Computed values

We ran GGA-PBE on Bi8Cu2NiLa4 (space group I-42m, tetragonal) and found that its a is 6.563 Å and its unit-cell edge length c is 19.81 Å.
When Pb2Co9Sr (space group P4/mbm, tetragonal) is calculated with GGA-PBE, the a is 8.285 Å and the unit-cell edge length c is 5.166 Å.
When ordered Hf0.25Zr0.75O2 (space group Amm2, orthorhombic) is calculated with GGA-PBEsol, the a is 3.579 Å, the lattice parameter b is 7.155 Å, the unit-cell edge length c is 10.33 Å, the mass density is 7.285 g/cm^3 and the average distance from each atom to its closest neighbor is 2.071 Å.
We ran GGA-PBEsol on VLaLiAs2 (space group Pmmm, orthorhombic) (FM ordering) and found that its a is 4.044 Å, its lattice parameter b is 4.112 Å, its unit-cell edge length c is 5.725 Å, its mass density is 6.045 g/cm^3 and its average distance from each atom to its closest neighbor is 2.664 Å.
We ran GGA-PBE on YLuGa2O6 (space group I-42m) (at 7.5 GPa) and found that its a is 5.308 Å, its unit-cell edge length c is 7.584 Å, its mass density is 7.761 g/cm^3, its average distance from each atom to its closest neighbor is 2.004 Å, its distance from gallium to the closest atom in its first coordination shell is 1.896 Å and its longest Ga–X distance (X = first-shell neighbor) is 1.962 Å.
In the lab, FeNa4O3 (Cc) shows a = 10.967, b = 5.82, c = 8.224 Å (diffraction, on the paper's own axes) and a density of 2.75 g/cm³ (single crystal). We ran r²SCAN on FeNa4O3 (space group Cc, monoclinic) (nonmagnetic calculation) and found that its a is 10.63 Å, its lattice parameter b is 5.745 Å, its unit-cell edge length c is 8.501 Å, its mass density is 2.840 g/cm^3 and its average distance from each atom to its closest neighbor is 2.035 Å.
In the lab, CuGaO2 (R-3m) at ambient pressure shows a density of 6.034 g/cm³ (X-ray). We ran r²SCAN+D3(BJ) on CuGaO2 (space group I4mm) (at 8 GPa) and found that its a is 3.850 Å, its unit-cell edge length c is 6.132 Å, its mass density is 6.038 g/cm^3 and its average distance from each atom to its closest neighbor is 1.950 Å.
We ran GGA-PBEsol on KScTi2O6 (space group Pmm2) and found that its a is 3.423 Å, its lattice parameter b is 7.475 Å, its unit-cell edge length c is 4.808 Å, its mass density is 3.722 g/cm^3 and its average distance from each atom to its closest neighbor is 1.947 Å.
When an atomically thin sheet of ZnMgPI is calculated with DFT-LDA, the a is 4.010 Å, the average distance from each atom to its closest neighbor is 2.466 Å, the z_max − z_min of the atomic positions is 4.047 Å, the distance from iodine to the closest atom in its first coordination shell is 2.846 Å and the longest I–X distance (X = first-shell neighbor) is 2.846 Å.
Experiment gives LuKS2 (R-3m) a = 3.949 Å (X-ray diffraction). When LuKS2 (space group R-3m, rhombohedral) is calculated with GGA-PBE, the a is 3.976 Å, the unit-cell edge length c is 22.07 Å, the mass density is 4.588 g/cm^3, the average distance from each atom to its closest neighbor is 2.839 Å, the distance from lutetium to the closest atom in its first coordination shell is 2.722 Å and the longest Lu–X distance (X = first-shell neighbor) is 2.722 Å.
In experiments on AlBO3 (R-3c), a = 4.464, c = 13.745 Å (diffraction). We ran GGA-PBEsol on calcite-type AlBO3 (space group R-3c, rhombohedral) and found that its a is 4.485 Å, its unit-cell edge length c is 13.77 Å, its mass density is 3.565 g/cm^3 and its average distance from each atom to its closest neighbor is 1.492 Å.
We ran GGA-PBEsol on Pb2Co3Fe3C2 (space group Pmmm, orthorhombic) and found that its a is 3.847 Å, its lattice parameter b is 3.863 Å, its unit-cell edge length c is 7.732 Å, its mass density is 11.31 g/cm^3, its average distance from each atom to its closest neighbor is 2.087 Å and its distance from iron to the closest atom in its first coordination shell is 1.923 Å.
When WZrSe5 (space group I4mm, tetragonal) (at 1.5 gigapascals) is calculated with GGA-PBE, the a is 6.864 Å, the unit-cell edge length c is 11.75 Å, the mass density is 4.018 g/cm^3, the average distance from each atom to its closest neighbor is 2.399 Å, the distance from zirconium to the closest atom in its first coordination shell is 2.479 Å and the longest Zr–X distance (X = first-shell neighbor) is 2.552 Å.
We ran DFT-LDA on ordered Ga0.4In0.2Al0.4N (space group R3m, rhombohedral) (-1% equibiaxial strain in (0001)) and found that its a is 2.945 Å, its unit-cell edge length c is 36.82 Å, its mass density is 6.814 g/cm^3, its average distance from each atom to its closest neighbor is 2.069 Å, its distance from indium to the closest atom in its first coordination shell is 2.235 Å and its longest In–X distance (X = first-shell neighbor) is 2.242 Å.
We ran GGA-PBEsol on CoRu3 (space group Pmm2, orthorhombic) and found that its a is 2.658 Å, its lattice parameter b is 4.149 Å, its unit-cell edge length c is 4.559 Å, its mass density is 11.96 g/cm^3 and its average distance from each atom to its closest neighbor is 2.564 Å.
We ran GGA-PBE on Fe3Y2SiGe4 (space group C2/c, monoclinic) and found that its a is 10.94 Å, its lattice parameter b is 11.86 Å, its unit-cell edge length c is 5.676 Å and its cell angle beta (conventional cell) is 119.2 °.
When CoHgF4 (space group Pbcn, orthorhombic) is calculated with PBE+U, the a is 4.719 Å, the lattice parameter b is 13.62 Å and the unit-cell edge length c is 5.311 Å.
We ran GGA-PBE on AgCs2SbI6 (space group P4/mmm, tetragonal) and found that its a is 6.054 Å, its unit-cell edge length c is 12.43 Å, its mass density is 4.581 g/cm^3, its average distance from each atom to its closest neighbor is 3.225 Å, its distance from cesium to the closest atom in its first coordination shell is 4.027 Å and its longest Cs–X distance (X = first-shell neighbor) is 4.315 Å.
Experiment gives InGd3N (Pm-3m) a = 4.863 Å (cubic). When InGd3N (space group Pm-3m, cubic) is calculated with GGA-PBE, the a is 4.886 Å, the mass density is 8.551 g/cm^3 and the average distance from each atom to its closest neighbor is 2.645 Å.
When PbSn2Si (space group Pmm2, orthorhombic) (uniaxial strain ε = +1.5% along [010]) is calculated with GGA-PBEsol, the a is 4.440 Å, the lattice parameter b is 4.578 Å, the unit-cell edge length c is 6.368 Å, the mass density is 6.065 g/cm^3, the average distance from each atom to its closest neighbor is 2.708 Å and the distance from lead to the closest atom in its first coordination shell is 2.717 Å.
As measured, unstrained WO3 (P21/c) has a density of 7.16 g/cm³ (specific gravity). We ran GGA-PBE on WO3 (space group P-421m, tetragonal) (-2% equibiaxial strain in (001)) and found that its a is 7.493 Å, its unit-cell edge length c is 4.045 Å, its mass density is 6.780 g/cm^3, its average distance from each atom to its closest neighbor is 1.827 Å, its distance from tungsten to the closest atom in its first coordination shell is 1.759 Å and its longest W–X distance (X = first-shell neighbor) is 2.285 Å.
When Sn6CuAg5 (space group P-3m1, trigonal) (-1.5% equibiaxial strain in (0001)) is calculated with DFT-LDA, the a is 4.179 Å, the unit-cell edge length c is 16.30 Å, the mass density is 8.858 g/cm^3, the average distance from each atom to its closest neighbor is 2.714 Å, the distance from tin to the closest atom in its first coordination shell is 2.671 Å and the longest Sn–X distance (X = first-shell neighbor) is 2.815 Å.
Measurements on unstrained PtCu (L1_1 (rhombohedral, ordered), R-3m) find a = 2.7, c = 12.9 Å. Measurements on unstrained PtCu (hongshiite, R-3m) find a density of 15.75 g/cm³. We ran GGA-PBE on L11 PtCu (space group R-3m) (+2% biaxial strain in the (0001) plane) and found that its a is 2.791 Å, its unit-cell edge length c is 12.78 Å, its mass density is 14.95 g/cm^3, its average distance from each atom to its closest neighbor is 2.671 Å, its distance from platinum to the closest atom in its first coordination shell is 2.671 Å and its longest Pt–X distance (X = first-shell neighbor) is 2.791 Å.
When ordered W0.5Mo0.5 (space group Ama2, orthorhombic) (+0.8% equibiaxial strain in (010)) is calculated with r²SCAN, the a is 5.101 Å, the lattice parameter b is 7.077 Å, the unit-cell edge length c is 7.186 Å, the mass density is 14.33 g/cm^3, the average distance from each atom to its closest neighbor is 2.597 Å and the distance from tungsten to the closest atom in its first coordination shell is 2.519 Å.